Task: estimate the DFT (r2SCAN) result for Ge2SnSSe2 (C2).
Answer: atomic volume 24.3 Å^3/atom

Task: estimate the DFT-PBEsol result for TiNi2Al (Fm-3m).
Answer: atomic volume 12.4 Å^3/atom

Q: What does GLLB-SC give for Ga2Si2O7 (C2/m) (under uniaxial strain of -3.6% in the [001] direction, other dimensions fixed) (remark: doubtful: the differences between the cells may be largely numerical noise or rounding)?
A: The CBM effective mass is 0.44 m_e.

Q: What does DFT (r2SCAN) give for YTaO4 (P-4m2) (at 5 GPa)?
A: The atomic volume is 11.1 Å^3/atom.
In experiments on YTaO4 (P2/c) at ambient pressure, the volume is 12.25 Å³/atom (diffraction).

Task: estimate the rVV10 result for C4Cl3CoO4Si (R3).
Answer: atomic volume 18.7 Å^3/atom

Q: What does DFT (r2SCAN) give for LiCd2InSe4 (I-42m) (+3% biaxial strain in the (001) plane)?
A: The harmonic mean of the directional hole effective masses is 0.408 m_e, the total energy per atom referenced to zero strain is 5.352 meV/atom and the mean in-plane stress σ_∥ (positive = tensile) is 1.019 GPa.

Task: estimate the r2SCANh result for CBrAs (R3m) ((0001) plane strained biaxially by -1%).
Answer: calculated band gap 3.87 eV

Q: What does WC give for MnAl (P4/mmm) (parallel spins)?
A: The net spin moment is 1.15 Bohr magnetons per atom.

Q: What does SevenNet-0 (machine-learned potential) give for WCo2Pt (P4/mmm)?
A: The atomic volume is 13.0 Å^3/atom.

Q: What does rev-vdW-DF2 give for PS3F (Pc) ((100) biaxial strain, ε_∥ = +3.6%, ε_⊥ = 0)?
A: The calculated E_g (direct) is 2.046 eV.

Task: estimate the DFT (r2SCAN) result for SrFe2Ga5 (Immm) (remark: doubtful; without LO-TO splitting).
Answer: highest-frequency Γ mode without LO–TO splitting 311 cm-1

Task: estimate the rev-vdW-DF2 result for CClF3 (Cmc21) (remark: doubtful: two programs disagree under rev-vdW-DF2).
Answer: atomic volume 15.6 Å^3/atom

Q: What does DFT-PBEsol give for In6N5As (P31m)?
A: The softest optical mode frequency at q = 0 (negative if unstable) is 70.07 cm-1.

Task: estimate the DFT (LDA) result for Ta3TeSe5 (Cm) (remark: doubtful).
Answer: DOS within ~0.2 eV of E_F 0.411 states/eV per atom

Task: estimate the DFT (LDA) result for CuAu-type NbIr ([001] axis strained uniaxially by -2%).
Answer: atomic volume 15.3 Å^3/atom
Experimentally, unstrained NbIr (P4/mmm) has a volume of 15.66 Å³/atom (diffraction).

Q: What does hybrid DFT (HSE06) give for Fe4CoNi2 (Fmm2) (+2% biaxial strain in the (001) plane)?
A: The DOS within ~0.2 eV of E_F is 0.348 states/eV per atom, the spin polarization ratio near the Fermi energy is -36.74 % and the largest atomic spin magnetic moment is 3.073 μB.